{"formula": "Pd₃Gd", "sg": "Pm3̄m, No. 221", "xc": "PBE+D3", "formation energy from the elements [eV per atom]": -0.87, "experiment": "formation enthalpy = -319 kJ/mol (powder, direct synthesis calorimetry)"}
{"formula": "GaMnFe₂", "sg": "Fm3̄m, No. 225", "xc": "PET-OMATPES (a learned potential that was trained on r2SCAN), at its own relaxed structure and not DFT's", "remark": "in space group I4/mmm", "formation energy from the elements [eV per atom]": -0.10}
{"formula": "NaCl-type ThS", "xc": "HSE06 hybrid DFT", "formation energy from the elements [eV per atom]": -2.01, "experiment": "formation enthalpy = -395.4 kJ/mol (298.15 K)"}
{"formula": "monoclinic double perovskite NbYbSr₂O₆", "xc": "PBE0", "formation energy from the elements [eV per atom]": -3.16}